DFT results

compound  symmetry  case  functional  result  measured
SiSeS  P21/c  -  r2SCAN+rVV10  bulk modulus B0 17 GPa  -
δ′-NbN  P63/mmc  -  r2SCAN, from the Fermi surface  mean plasma energy ħω_p 3.10 eV  NbN (Fm-3m): plasma energy 10.6 eV (film, ellipsometry)
Bi2Mg2Ca  P-3m1  -  Boltzmann equation in r2SCAN  off-diagonal share of the lattice thermal conductivity at room temperature from r2SCAN Boltzmann transport 1.10 %; max/min LTC anisotropy at room temperature (DFT-r2SCAN + BTE) 1.05; lowest directional κL at room temperature (r2SCAN, phonon BTE) 4.67 W m⁻¹ K⁻¹; r2SCAN average phonon linewidth-to-frequency ratio at room temperature 1.5 %; κl,avg (300 K, phonon BTE, r2SCAN) 4.75 W m⁻¹ K⁻¹  thermal conductivity 2.91 W/(m K) (polycrystal, 295 K, less the electrons' part, measured total less Wiedemann-Franz electronic part)
SnAg2TeSe2  Cmc21  -  r2SCAN+rVV10  shear modulus 11 GPa; Young's modulus 30 GPa  -
ZrO2  P42/nmc  -  a fit to the RPA's screening (on r2SCAN's bands)  inverse screening length μ 1.49 Å⁻¹  -
Al6Ga2Co  P-1  -  r2SCAN, harmonic  softest optical mode frequency at the Γ point (r2SCAN, negative for an unstable mode) 36 cm⁻¹; highest zone-centre mode frequency from r²SCAN, neglecting LO–TO splitting 422 cm⁻¹; r2SCAN minimum phonon frequency ω_min over cell-doubling modes (< 0 if imaginary) -55 cm⁻¹; frequency of the most unstable phonon mode from r2SCAN (negative, or 0 if all modes are stable) -55 cm⁻¹; maximum phonon frequency (r2SCAN) 422 cm⁻¹  -
CsAs2Te4  P1  -  r2SCAN+rVV10  average volume per atom 37.5 Å3/atom  -
galena (PbS)  -  -  HSE06, on the structure from r2SCAN+rVV10  high-frequency dielectric constant (HSE06) 13.35  electronic permittivity 17.2 (298 K)
ferroelectric Nb2Bi2SrO9  -  -  HSEsol  static k value 93.3  static permittivity 190 (orthorhombic, ceramic, 298 K, approximate)
AlAg2BS4  I-4  -  HSE06  calculated lowest direct bandgap 3.40 eV; D_calc 4.24 g/cm^3; energy relative to competing phases 35 meV per atom  -
Si  -  temperature: 600, bands: hse06, carriers: holes, doping: 19  strained cells' stresses (r2SCAN)  longitudinal modulus used as AMSET input 188 GPa  -
Tm2BaO4  Cmcm  -  r2SCAN  shear modulus 65 GPa; Young's modulus 168 GPa  -